[DFT (r2SCAN)] BeO (Fm-3m): theoretical least direct gap = 9.69 eV [expt.: BeO (P63mc): band gap 10.59 eV (ground-state structure, not zinc-blende; at Γ)]
[hybrid DFT (HSE06)] TcAs4 (P-1): theoretical least direct gap = 1.23 eV, theoretical band gap with spin-orbit coupling = 0.91 eV, density = 6.92 g/cm³, energy above competing phases = -16 meV/atom
[DFT (r2SCAN)] Y3MoN5 (I4/mcm): theoretical least direct gap = 0.97 eV
[r²SCAN+rVV10] WP2Se7 (C2): theoretical least direct gap = 0.69 eV
[DFT (r2SCAN)] NbO2F (R3m): theoretical least direct gap = 2.11 eV [expt.: NbO2F (alloy, Pm-3m): band gap 3.2 eV]
[DFT (r2SCAN)] NiIn2GaO6 (P-6m2): theoretical least direct gap = 0.25 eV
[r²SCANh] HgTa4O11 (C2/c): theoretical least direct gap = 4.37 eV, theoretical band gap with spin-orbit coupling = 4.31 eV, density = 9.31 g/cm³, energy above competing phases = 2 meV/atom
[r²SCAN+U] CrTaO4 (I4_1md): theoretical least direct gap = 2.66 eV [expt.: CrTaO4 (alloy, P42/mnm): band gap 2.82 eV (UV-vis diffuse reflectance)]